| crystal | space group | system | theory | V/N [Å^3/atom] | observed |
|---|---|---|---|---|---|
| LiZn | R-3m | at 1.5 GPa | PET-OMat-S (machine-learned potential) | 14.7 | LiZn (Fd-3m) at ambient pressure: volume 15.14 Å³/atom (diffraction) |
| MgLa2TiO6 | P21/c | at 9 GPa | CHGNet 0.3.0 (machine-learned potential) | 11.8 | MgLa2TiO6 (P21/c) at ambient pressure: volume 12.10 Å³/atom (diffraction) |
| orthorhombic V2S5 (divanadium pentasulfide) | Cmmm, #65 | under 1.5 GPa pressure | MACE-MPA-0 (machine-learned potential) | 21.1 | - |
| hexagonal TaC (tantalum monocarbide) | P6_3/mmc, #194 | - | DFT-LDA | 12.6 | TaC (Fm-3m): volume 11.04 Å³/atom (diffraction) |
| hexagonal Ni3P (trinickel phosphide) | P6_3/mmc, #194 | - | SevenNet-l3i5 (machine-learned potential) | 10.5 | Ni3P (I-4): volume 10.98 Å³/atom (diffraction) |
| tetragonal NbTiBa2O6 | P4/mmm, #123 | - | DFT (PBE) | 13.6 | - |
| Pd6Ge2Si | P-6 | +1.5% biaxial strain in the (0001) plane | MACE-MPA-0 (machine-learned potential) | 15.2 | - |
| monoclinic NbTa5 | P2/m, #10 | - | r2SCAN meta-GGA | 18.1 | - |